Calculated properties

- LaYO3, (010) film, about 8 Å thick (on the ordered crystal's own axes): WC ionization potential 4.1 eV
- ordered Sc0.25Al0.5In0.25N in #8: PET-OMat-S (machine-learned potential) bulk modulus 149 GPa
- TiTaSi2 in Immm: DFT (PBE) volume 15 Å³/atom
- ordered GaP0.5As0.5 in #6, neutral Cu_i, supercell of 24 atoms: r2SCAN meta-GGA largest shift of a host atom 0.054 Å
- HfNiSi2 in #31, Pd_Ni, 12.5% Pd-doped: r2SCAN meta-GGA density of states within about 0.4 eV of the Fermi level 0.286 states/eV per atom
- Y2AsPO8 in I-4m2: DFT (PBEsol) electron effective mass 0.64 m_e
- B2AsSb in #160: DFT (PBEsol) formation energy 0.2 eV/atom
- zinc-blende SiGe in F-43m, (110) surface, 5.9 Å film, hydrogen-capped: DFT (PBEsol) surface energy relative to the bulk and H2 molecules 0.246 J/m²
- K4Ag2SbBi in Amm2: r2SCAN+rVV10 electron effective mass 0.25 m_e
- WMo3N4 in P-3m1: DFT (PBE) density of states within about 0.4 eV of the Fermi level 0.382 states/eV per atom
- ordered Mg0.5Zn0.5Se(10-10) surface in #186, slab thickness = 7.1 Å: HSE06 hybrid DFT calculated band gap 2.6 eV
- MnFePtNi in #99, Ag_Fe, 1/8 substitution: MACE-MPA-0 (machine-learned potential) substitution energy 0.7 eV
- WMo6(001) surface in #12, slab thickness = 5.2 Å: DFT (PBE) work function 3.7 eV
- BiSb3Se3Te3 in Cm, sheet, 2 layers: PBE+D3(BJ) electron effective mass 0.12 m_e
- InGaAlSb3 in Imm2, (010) surface, 4.4 Å film: DFT-LDA calculated smallest direct gap 0.899 eV
- cubic ZnS: DFT (PBEsol) volume 19 Å³/atom [expt.: volume 19.78 Å³/atom (diffraction)]
- ordered SnS1.25Se0.75 in #8, neutral v_S (site 1 of 4), 24-atom supercell, referenced to the pure elements: PBE+D3(BJ) formation energy 1.8 eV
- Cs2NaAlCl6 in Fm-3m, neutral H interstitial, 30-atom cell: PBE+D3(BJ) net spin moment of the cell 1 μB, largest spin moment on one atom 0.337 μB
- SnGe2SeTe2 in #156, neutral v_Sn, supercell of 24 atoms: DFT (PBE) mean outward shift of the defect site's first shell of neighbours 0.122 Å, largest shift of a host atom 0.396 Å
- cubic SrSnO3 in #221: MACE-MPA-0+D3(BJ) (machine-learned potential) bulk modulus 148 GPa
- Zr2CN in #166, O_C, 1/7 substitution: DFT (PBE) density of states within about 0.4 eV of the Fermi level 0.251 states/eV per atom
- GeSiO4 in C2221, (110) surface, 15.2 Å film: vdW-DF-cx ionization potential 8.3 eV
- ordered In0.5Ga0.5Te(11-20) surface in #166, slab thickness = 6.3 Å: DFT (PBEsol) mean distance to the nearest neighbour 2.801 Å, distance between the film's outermost nuclei 5.338 Å, shortest distance between two atoms 2.541 Å
- Rb2Sn2O3 in #166, Ca_Rb (site 1 of 2), 1/8 substitution: HSE06 hybrid DFT (remark: doubtful) net spin moment of the cell 1 μB
- BaCu(10-10) surface in #194, slab thickness = 7.7 Å: DFT (PBE) surface energy 0.6 J/m2
- Hg2ZnTe3 in #44: PET-MAD-S 1.6 (machine-learned potential) shear modulus (Hill average) 15.91 GPa, Young's modulus (Hill average) 42.38 GPa, Poisson's ratio (Hill average) 0.332, longitudinal speed of sound in a polycrystal 2.976 km/s, transverse speed of sound in a polycrystal 1.494 km/s, elastic Debye temperature 155.6 K
- MoP2(100) surface in #12, slab thickness = 11.1 Å: DFT (PBE) surface energy 1.5 J/m2
- SrSi6N8 in Imm2, C substituting for N (site 1 of 3), 6.25% C: HSE06@PBE (remark: doubtful) calculated widest gap near the Fermi level 1.891 eV [expt.: undoped SrSi6N8 (Imm2): band gap 3.6 eV (powder, diffuse reflectance edge)]
- Sn2GeN4 in #11: DFT (PBEsol) volume 15 Å³/atom
- rutile-type SiO2: HSEsol calculated smallest direct gap 7.459 eV [expt.: optical gap 8.75 eV (single crystal, 290 K, optical absorption threshold)]
- Cd4Hg2SSe5 in Cm, neutral Cd vacancy (site 3 of 4), 36-atom cell, from the pure elements: PET-MAD-S 1.6+D3(BJ) (machine-learned potential) formation energy 3.3 eV
- Zr2Au(100) surface in #139, slab thickness = 5.0 Å: DFT (PBE) density of states within about 0.2 eV of the Fermi level 1.459 states/eV per atom